Computed values

Q: What does DFT-PBE give for LaLuO3 in C2/m (+1.5% uniaxial strain along [010], other dimensions held)?
A: The calculated VBM–CBM gap is 3.9 eV.
When unstrained LaLuO3 (perovskite, Pnma) is measured, the optical gap is 5.6 eV.

Task: estimate the PBEsol+D3(BJ) result for Ge3Si3N8 in Pm.
Answer: calculated VBM–CBM gap 3.1 eV

Task: estimate the PBE0@PBE result for C5SiN8 in I-4.
Answer: calculated VBM–CBM gap 2.6 eV

Task: estimate the DFT (LDA) result for CaCN2 in R-3m.
Answer: calculated VBM–CBM gap 3.5 eV

Task: estimate the PBE+D3(BJ) result for an ultrathin sheet of Bi2SSeTe (+1.5% in-plane biaxial strain).
Answer: calculated VBM–CBM gap 1.2 eV

Q: What does HSE06@PBE give for rock-salt CsCl in Fm-3m (+1% biaxial strain in the (001) plane)?
A: The calculated VBM–CBM gap is 6.2 eV.
Experiment gives unstrained CsCl (Pm-3m) a band gap of 8.3 eV.

Q: What does DFT (r2SCAN) give for VNBr in Cmmm (at a pressure of 6 GPa)?
A: The calculated VBM–CBM gap is 0.0 eV.

Q: What does HSE06@PBE give for tetragonal perovskite SnSrO3 (at a pressure of 2.5 GPa)?
A: The calculated VBM–CBM gap is 3.6 eV.
Measurements on SnSrO3 (Pnma) at ambient pressure find a band gap of 3.9 eV (powder, 295 K, UV-Vis-NIR reflectance).

Q: What does DFT-PBE give for AlZn2LaAs in P4/nmm?
A: The calculated VBM–CBM gap is 0.0 eV.

Q: What does TASK give for TiCs2Cl6 in Fm-3m (at a pressure of 3 GPa)?
A: The calculated VBM–CBM gap is 2.9 eV.
In the lab, TiCs2Cl6 (Fm-3m) shows an optical gap of 2.54 eV (film, optical absorption onset).

Task: estimate the DFT-PBE result for B4NP2As in Amm2 (at a pressure of 12 GPa) (remark: doubtful: so small a gap may close between the k-points).
Answer: calculated VBM–CBM gap 0.0 eV

Q: What does TASK give for InKS2 in R-3m (biaxially strained by +0.75% in the (0001) plane)?
A: The calculated VBM–CBM gap is 3.3 eV.

Task: estimate the DFT-PBE result for Ti2CN in R-3m (uniaxial ε_[1-100] = +2.4%, ε⊥ = 0).
Answer: calculated VBM–CBM gap 0.0 eV

Q: What does HSE06@PBE give for Pb3Zn3Sb2WO14 in P321?
A: The calculated VBM–CBM gap is 3.6 eV.

Task: estimate the rev-vdW-DF2 result for MoTaS3Se in P3m1 (+2% uniaxial strain parallel to [1-100]).
Answer: calculated VBM–CBM gap 0.0 eV

Task: estimate the hybrid DFT (HSE06) result for Zn3Ca2Se2Te3 in R3m.
Answer: calculated VBM–CBM gap 1.4 eV